DFT results

When the lead cadmium selenide PbCdSe2 (C2/m) is calculated with HSE06, the calculated widest gap near the Fermi level is 0.818 eV and the calculated gap between filled and empty levels is 0.818 eV. We ran mBEEF on the hafnium zirconium titanium nitride HfZr2TiN2 (Amm2) (remark: doubtful: it includes the strain energy of another functional's geometry) and found that its energy of formation is -1.31 eV/atom. When the (110) facet of rhodium silver silicide Rh2AgSi (P4/mmm) (8.1 Å film) is calculated with r2SCAN, the calculated band gap is 0.00 eV. When the (10-10) facet of Mg-Mn-Ga compound Mg6MnGa2 (P-62m) (13.9 Å film) is calculated with vdW-DF-cx (remark: not the ground state), the calculated band gap is 0.00 eV. When Cd incorporated on the Pd sublattice (next to 4 Mg and 8 Pd) in Mg-Co-Pd compound MgCoPd6 (P4/mmm) (1 in 24) is calculated with HSE06, the density of states within about 0.4 eV of the Fermi level is 0.503 states/eV per atom, the spin polarisation near the Fermi level is -36.68 %, the net spin moment of the cell is 14.06 μB and the largest spin moment on one atom is 2.571 μB. We ran r2SCAN on Zr substituting for Nb in beta-Nb2C (P-31m) (1 in 18) and found that its substitution energy is 0.14 eV. When the Mn-Co-In compound MnCo2In (Fm-3m) is calculated with r2SCAN (remark: doubtful), the volume is 13.6 Å³/atom. We ran r2SCAN on a neutral C self-interstitial in titanium gallium carbide Ti6Ga2C (P4/mmm) (36-atom cell) and found that its largest shift of a host atom is 0.145 Å. When the lithium palladium bromide Li2PdBr6 (P-31m) is calculated with vdW-DF2 (remark: without LO-TO splitting), the top optical phonon is 256 cm-1. When H2InPO5 (P-1) is calculated with r2SCAN, the volume is 10.3 Å³/atom. When it is measured, the volume is 10.28 Å³/atom (diffraction). We ran MS1 on Cs2MgBr2Cl2 (I4/mmm) and found that its volume is 34.7 Å³/atom. We ran MACE-MPA-0 (machine-learned potential) on Zr incorporated on the Gd sublattice in Gd-Ag compound GdAg2 (I4/mmm) (1 in 9) and found that its substitution energy is 0.92 eV. When the Mg-Sc-Hf compound Mg2Sc3Hf (P4/mmm) is calculated with PBEsol, the volume is 22.7 Å³/atom. When Sc2ZnVO6 (P1) is calculated with GW (G₀W₀@r2SCAN) (remark: doubtful), the calculated widest gap near the Fermi level is 2.211 eV. When a neutral Pt-site vacancy in calcium copper platinum oxide CaCuPtO4 (Imma) (28-atom cell) is calculated with r2SCAN (remark: doubtful: the moment doesn't fit the electron count, so bands are partly filled on this k-mesh), the net spin moment of the cell is 1.333 μB and the largest spin moment on one atom is 0.195 μB. We ran HSE06 on Sn substituting for Al in Mg3ZnAl3 (P63/m) (1 in 12) and found that its density of states within about 0.4 eV of the Fermi level is 0.347 states/eV per atom. We ran HSE06 on a (110) film of Cr3Pd2 (about 8 Å thick) and found that its density of states within about 0.2 eV of the Fermi level is 0.609 states/eV per atom. We ran r2SCAN+SOC on Zn incorporated on the Ge sublattice in LaRh6Ge3As (P-6m2) (1 in 9) and found that its density of states within about 0.4 eV of the Fermi level is 0.391 states/eV per atom. We ran r2SCAN on the (100) facet of Rh-In compound Rh3In (Pmmn) (9.0 Å film) and found that its work function is 4.75 eV. When the (101) surface of AuGaSe2 (I-42m) (15.4 Å film) is calculated with HSE06, the electron affinity is 4.20 eV. When RuOs3Te4Se4 (C2/m) is calculated with vdW-DF-cx (remark: doubtful: it includes the strain energy of another functional's geometry), the energy of mixing from OsTeSe and RuTeSe in the P2/m structure is -0.711 meV/atom. When the scandium vanadium iron oxide Sc2VFeO6 (P2_1/c) is calculated with GAM (remark: doubtful: it includes the strain energy of another functional's geometry), the energy of formation is -2.18 eV/atom. When a neutral N interstitial in ScPd5In2 (I4/mmm) (32-atom cell) is calculated with HSEsol, the density of states within about 0.4 eV of the Fermi level is 0.263 states/eV per atom. We ran HSE06 on the (100) facet of Ba-Mg compound Ba5Mg (C2/m) (20.5 Å film) and found that its density of states within about 0.2 eV of the Fermi level is 1.327 states/eV per atom. We ran HISS on N substituting for O in CdCoC2O6 (R-3) (1 in 24) and found that its calculated gap between filled and empty levels is 3.916 eV, its net spin moment of the cell is 13 μB and its largest spin moment on one atom is 2.762 μB. We ran HSE06 on the neutral Li interstitial in double perovskite Cs2NaSbCl6 (Fm-3m) (30-atom cell, from the pure elements) and found that its defect formation energy is -0.75 eV. When a neutral Sc-site vacancy (12-fold site) in Sc-Ru-Bi compound Sc6RuBi2 (P-62m) (27-atom cell) is calculated with HSE06, the density of states within about 0.4 eV of the Fermi level is 0.606 states/eV per atom. When Se substituting for Te in Nb5Te4 (I4/m) (1 in 12) is calculated with r2SCAN, the lattice constant a is 10.33 Å, the lattice constant c is 3.698 Å, the mean distance from the doped site to its 6 nearest neighbours is 2.725 Å and the change in volume per atom is -1.252 %. We ran PBEsol on the (001) facet of Au-Cu-In compound AuCuIn (I4/mmm) (20.4 Å film) and found that its surface energy is 0.79 J/m2. When a neutral Ru-site vacancy in Ru-Rh-Al compound Ru2RhAl3 (P4/mmm) (24-atom cell) is calculated with LDA, the density of states within about 0.4 eV of the Fermi level is 0.506 states/eV per atom. We ran optB88-vdW on the V-Ir-Ga compound V5IrGa2 (I4/mmm) and found that its density of states within about 0.4 eV of the Fermi level is 1.218 states/eV per atom. We ran GFN1-xTB (tight binding) on Sn6SiGe3 (R3m) (remark: doubtful: it includes the strain energy of another functional's geometry) and found that its energy of mixing from Sn3Ge2 and Sn3Si2 in the R3m structure is -31.20 meV/atom.